First-principles data

| Compound | Symmetry | System | Method | Remark | Result | measured |
|---|---|---|---|---|---|---|
| YSb2O4Cl | P4212 | (001) surface | r²SCAN | - | γ_surf 0.16 J/m² | - |
| InBe2LiTe4(102) surface | No. 82 | - | r2SCAN+rVV10 | - | γ_surf 0.48 J/m² | - |
| Al2VScB8 | No. 183 | - | r²SCAN | - | highest magnetic moment on any atom 0.59 μB; magnetisation μ_0M 0.00 T; magnitude of the spin polarization at the Fermi level 0.00 %; lowest energy among non-FM spin configurations, referenced to FM -14 meV per magnetic atom | - |
| Pt3CaO6 | No. 65 | - | r2SCAN, quasi-harmonic to first order | - | average Grüneisen parameter at 300 K (r2SCAN) 1.23; (∂P/∂T)_V at 300 K (r2SCAN) 3.15 MPa/K; linear thermal expansion coefficient along the a axis at 300 K (r2SCAN) 4.9 ×10⁻⁶ K⁻¹; α_b (300 K, r2SCAN) 5.6 ×10⁻⁶ K⁻¹; coefficient of linear thermal expansion parallel to c at 300 K from DFT with the r2SCAN functional 5.2 ×10⁻⁶ K⁻¹ | - |
| Ir4TbB4 | No. 86 | - | r2SCAN+rVV10 | 4f moments left out | net spin moment 0.00 Bohr magnetons per atom | - |
| AuPt2Zr2YSb4 | No. 9 | - | r²SCAN | - | volume per atom 22.1 Å³ per atom | - |
| Bi2Pd | No. 140 | - | r2SCAN+rVV10 | - | net spin moment 0.00 Bohr magnetons per atom | - |
| nickel germanide | No. 63 | - | r²SCAN | - | ΔH_f -0.08 eV per atom | - |
| KMo3S3 | P63/m | - | r²SCAN | - | minimum principal-axis plasma energy ħω_p,min 0.03 eV; ratio of the second-largest to the largest principal plasma energy 0.01; solar absorptance of a flat surface 65 %; luminous transmittance in daylight (200 nm film) 6 %; plasmonic quality factor −ε_1/ε_2 at 555 nm 0.00; R at 555 nm 35 % | - |
| PtGe2O6 | No. 136 | - | HSE06 | - | theoretical minimum direct band gap 3.38 eV | - |
| La3Ti2Ge2Si2N11 | Pba2 | - | r²SCAN | - | incompressibility 113 GPa | - |
| InAsS3 | No. 62 | carriers: electrons | HSE06 with spin-orbit coupling where it matters, at 300 K | - | electron density-of-states effective mass (HSE06) 1.15 m0 | - |
| Fe3GaTe2 | P63/mmc | - | r²SCAN | the magnetic order is undecided | net spin moment 1.22 Bohr magnetons per atom | saturation moment per atom = 0.8039 μB (hexagonal layered, 2 K, SQUID magnetometry) |
| Sc2AsSe | No. 123 | spin-orbit: if heavy | r²SCAN | - | lowest principal value of ρ_e-ph at 300 K from r2SCAN with any correction for spin-orbit interaction 18.74 μΩ-cm; ratio of worst-direction to best-direction resistivity in r2SCAN, after any SOC correction 1.13; phonon-limited electrical resistivity at 77 K from the Ziman formula 2.51 μΩ-cm; r2SCAN phonon-limited temperature coefficient of resistivity α at 300 K with any correction for spin-orbit coupling 0.373 % per K; electron Drude lifetime τ_D at T = 300 K from r2SCAN, with spin–orbit correction if any 11.1 fs; r2SCAN plasma energy including any spin-orbit correction 4.67 eV | - |
| PrDyBiO4Cl | P4mm | - | HSE06 | 4f levels left out | theoretical E_g 2.96 eV | - |
| ZnLaSiH | No. 129 | - | HSE06 | - | crystal density 5.74 g cm⁻³; energy relative to the most stable decomposition products 47 meV atom⁻¹ | - |
| Pt2PdS3 | No. 47 | - | r²SCAN | - | incompressibility 131 GPa | - |
| SnHfO4 | No. 113 | - | HSE06 | - | theoretical E_g 4.42 eV | - |
| Ba3N(11-20) surface | No. 193 | - | r2SCAN+rVV10 | - | γ_surf 0.32 J/m² | - |
| BeFeGe | No. 107 | - | PBEsol | - | volume per atom 10.4 Å³ per atom | - |
| La4Ca3Si4S5 | No. 166 | - | r²SCAN | - | net spin moment 0.00 Bohr magnetons per atom | - |
| GaCsSCl2(101) surface | No. 71 | - | r²SCAN | - | valence band maximum below the vacuum level 5.92 eV | - |
| AuNaGe2Cl6(100) surface | No. 205 | - | r²SCAN | - | valence band maximum below the vacuum level 7.60 eV | - |
| ordered W0.25Mo0.75Se2 | No. 194 | temperature: 300 | r2SCAN+rVV10 | - | directionally averaged lattice thermal conductivity κ_l at 300 K for a monoisotopic composition (Peierls–Boltzmann equation, r2SCAN) 28.85 W m-1 K-1; 4-phonon to total scattering rate ratio for heat-carrying modes (phonon BTE, r2SCAN, 300 K) 1.4 %; κ-weighted median phonon MFP (r2SCAN, BTE, 300 K) 170.3 nm | - |
| La2GeI2 | No. 166 | - | r2SCAN+D4 | - | ΔH_f -1.51 eV per atom | - |
| calcite-type gallium borate | No. 167 | - | r²SCAN | - | static dielectric constant 10.0 | - |
| AlMg30CuO32 | No. 123 | - | HSE06 | - | ΔH_f -2.74 eV per atom | - |
| Ta2W3GeSi9 | I4mm | - | r2SCAN+rVV10 | - | modulus of elasticity in shear 186 GPa; Young's modulus 434 GPa | - |
| Al2LaSi2(01-11) surface | No. 164 | - | r²SCAN | - | work function Φ 3.37 eV | - |
| gadolinium titanate pyrochlore | - | - | HSE06 | - | theoretical minimum direct band gap 4.49 eV; theoretical band gap including spin-orbit coupling 4.42 eV | band gap = 3.5 eV (cubic pyrochlore) |
| Nb4MgO10 | No. 1 | - | r²SCAN | - | largest principal value of the r2SCAN BTE lattice thermal conductivity tensor at 300 K 7.38 W m-1 K-1 | - |
| Zn2InPN4 | Pmn21 | - | r²SCAN | - | crystal density 6.00 g cm⁻³; energy relative to the most stable decomposition products -23 meV atom⁻¹; cohesion energy 3.94 eV per atom | - |